Calculated properties

formula; space group; system; theory; result; experiment
α-Si3N4; P31c; O substituting for N (site 4 of 4), 1 in 16; PBEsol; "lattice constant a 7.801 Å; lattice constant c 5.636 Å; mean distance from the doped site to its 3 nearest neighbours 1.803 Å; change in volume per atom 0.691 %"; -
Co1 Pt1; -; (001) surface slab, about 9 Å thick ({10-10} on the underlying hexagonal axes); PBEsol; "lattice constant a 2.674 Å; lattice constant b 4.261 Å; mean distance to the nearest neighbour 2.554 Å; height between the outermost atoms 7.284 Å"; -
Ga2 In1 O6 Sc1; P-3m1, #164; Ga-site Ge, 1 in 6; PBEsol; "lattice constant a 3.330 Å; lattice constant c 11.87 Å; mean distance from the doped site to its 5 nearest neighbours 1.874 Å; change in volume per atom 1.014 %"; -
FeCo3Pd2; P3m1; Cu substituting for Fe (next to 6 Fe and 6 Pd), 16.7% Cu; PBEsol; "lattice constant a 2.599 Å; lattice constant c 24.84 Å; mean distance from the doped site to its 12 nearest neighbours 2.612 Å; change in volume per atom -0.086 %"; -
Cu1 Ta1 Zr1; I4mm, #107; -; PBEsol; "lattice constant a 2.880 Å; lattice constant c 12.23 Å"; -
Cd1 Cl4 Mn1; -; two-dimensional (2D) nanosheet; PBEsol; "lattice constant a 3.719 Å; lattice constant b 6.477 Å; mean distance to the nearest neighbour 2.536 Å; height between the outermost atoms 2.845 Å; mean distance from Cl to its 3 nearest neighbours 2.572 Å"; -
Al5 Co2 Cu2 Ni1; P4mm, #99; -; PBEsol; "lattice constant a 2.855 Å; lattice constant c 14.73 Å"; -
Hf1 N2 Ti1; P-3m1, #164; N-site C, 5.56% C; r²SCAN; "lattice constant a 3.090 Å; lattice constant c 5.343 Å; mean distance from the doped site to its 6 nearest neighbours 2.215 Å; change in volume per atom 0.534 %"; -
α-quartz BeF2; -; F-site O, 16.7% O; r²SCAN; "lattice constant a 4.654 Å; lattice constant c 5.133 Å; mean distance from the doped site to its 2 nearest neighbours 1.606 Å"; -
Cl1 I2 Na3; P-3m1, #164; -; PBE; "lattice constant a 4.425 Å; lattice constant c 10.85 Å; density 3.234 g/cm³; mean distance to the nearest neighbour 3.095 Å; shortest distance between two atoms 2.978 Å"; -
As1 Ni1 P1; Pca21, #29; -; PBEsol; "lattice constant a 5.551 Å; lattice constant b 5.555 Å; lattice constant c 5.552 Å; density 6.386 g/cm³; mean distance to the nearest neighbour 2.273 Å; shortest distance between two atoms 2.247 Å"; -
Sr4SSe3; R-3m; Cl substituting for S, 1 in 4; PBEsol; "lattice constant a 4.343 Å; lattice constant c 42.46 Å; mean distance from the doped site to its 6 nearest neighbours 3.114 Å; change in volume per atom -0.361 %"; -
γ-InSe; -; In-site Sn (site 1 of 2), 1 in 14; PBE+D3(BJ); "lattice constant a 4.036 Å; mean distance from the doped site to its 4 nearest neighbours 2.765 Å; change in volume per atom 0.174 %"; -
hcp Al; P63/mmc, #194; Mg substitutional, 1 in 48; PBEsol; "lattice constant a 2.842 Å; lattice constant c 4.695 Å; mean distance from the doped site to its 12 nearest neighbours 2.888 Å; change in volume per atom 0.587 %"; -
B6 Y1; Pm-3m, #221; -; r²SCAN; lattice constant a 4.089 Å; a = 4.1 Å (single crystal, X-ray diffraction)
Al2 Ba1 O6 Ti1; R-3, #148; Al-site Ni, 1 in 8; PBE; "lattice constant a 5.032 Å; lattice constant c 19.01 Å; mean distance from the doped site to its 6 nearest neighbours 1.995 Å; change in volume per atom 0.175 %"; -
IrCoCu2Al4; Cmm2; Pd substituting for Cu, 1 in 8; PBEsol; "lattice constant a 5.033 Å; lattice constant b 7.997 Å; lattice constant c 5.097 Å; mean distance from the doped site to its 12 nearest neighbours 2.670 Å; change in volume per atom 0.793 %"; -
Hf3 Si8 Ti5; Pm, #6; Si-site Al (site 8 of 8), 6.25% Al; PBEsol; "lattice constant a 8.321 Å; lattice constant b 3.680 Å; lattice constant c 8.365 Å; mean distance from the doped site to its 9 nearest neighbours 2.651 Å; change in volume per atom 0.754 %"; -
Ge3 N4; I-43d, #220; N-site C, 3.12% C; PBEsol; "lattice constant a 6.824 Å; mean distance from the doped site to its 3 nearest neighbours 1.899 Å; change in volume per atom 0.501 %"; -
rhombohedral B4C; R-3m, #166; B-site Si (next to 5 B and 1 C), 8.33% Si; PBEsol; "lattice constant a 5.745 Å; lattice constant c 12.37 Å; mean distance from the doped site to its 6 nearest neighbours 1.967 Å; change in volume per atom 7.743 %"; -
Al10 Mo1 W1; P312, #149; Al-site Zn (site 3 of 5), 1 in 30; PBE; "lattice constant a 4.915 Å; lattice constant c 8.876 Å; mean distance from the doped site to its 12 nearest neighbours 2.786 Å; change in volume per atom -0.144 %"; -
Hf1 O4 Sn1; P21/m, #11; -; LDA; "lattice constant a 5.842 Å; lattice constant b 3.422 Å; lattice constant c 7.127 Å"; -
Al3 As4 Ga3 P2; P3m1, #156; Ga-site Sn (site 1 of 3), 1 in 9; PBEsol; "lattice constant a 3.974 Å; lattice constant c 19.57 Å; mean distance from the doped site to its 4 nearest neighbours 2.594 Å; change in volume per atom 1.726 %"; -
Hf1 S1 Te1; P3m1, #156; -; PBE+D3(BJ); "lattice constant a 3.737 Å; lattice constant c 6.230 Å"; -